Simulation summary

We ran DFT-LDA on intermetallic Co2NiAl [P4/mmm] (uniaxially strained by -3% along [110]) and found that its net moment is 0.63 μB per atom.
When epsilon-Ag3Sn [Pmmn] (uniaxially strained by -0.75% along [010]) is calculated with r2SCAN meta-GGA, the energy relative to the unstrained cell is 0.215 meV/atom and the uniaxial stress, positive in tension is -0.605 GPa.
As measured, LuSF (R-3m) has a volume of 18.72 Å³/atom (diffraction). We ran r2SCAN meta-GGA on LuSF [P4/nmm] and found that its volume is 15.3 Å³ per atom.
When gold antimonide (Au2Sb) [P63/mmc] is calculated with GGA-PBEsol, the density of states within about 0.2 eV of the Fermi level is 0.343 states/eV per atom, the Drude plasma energy (mean over directions) is 6.640 eV, the Drude plasma energy (in the basal plane) is 6.976 eV, the Drude plasma energy (along c) is 5.911 eV, the resistivity times mean free path, ρλ (mean over directions) is 11.90 10⁻¹⁶ Ω m² and the resistivity times mean free path, ρλ (in the basal plane) is 11.07 10⁻¹⁶ Ω m².
We ran SCAN on ordered In0.25Ga0.75P [P-43m] (lattice fixed to that of InGa3As4) and found that its calculated band gap is 0.87 eV.
When TiAl3-type TaNi3 (biaxial ε_∥ = +2.4%, (100) plane) is calculated with r2SCAN meta-GGA, the lowest optical phonon at the zone centre (negative if imaginary) is 153.3 cm⁻¹.
When ordered Hf0.25Zr0.5Ti0.25N [P-6m2] is calculated with DFT-LDA, the density of states within about 0.2 eV of the Fermi level is 0.279 states/eV per atom.
When Hf2AlSiGe [Cm] is calculated with r2SCAN meta-GGA, the density is 9.409 g/cm³, the mean distance to the nearest neighbour is 2.586 Å, the mean distance from Si to its 9 nearest neighbours is 2.688 Å and the mean distance from Ge to its 9 nearest neighbours is 2.710 Å.
When intermetallic La2Co5NiCu4 [Cmmm] is calculated with PET-OMat-S (machine-learned potential), the bulk modulus is 115 GPa.
We ran vdW-DF-cx on barium silver selenide (BaAg2Se2) [I41/amd] and found that its volume is 28.3 Å³ per atom.
When mercury lead chloride (HgPbCl6) [R-3] is calculated with r2SCAN+D3(BJ), the energy of formation is -0.80 eV per atom.
When AgCuMnSiTe4 [I-4] is calculated with r2SCAN+rVV10, the largest spin moment on one atom is 4.493 μB.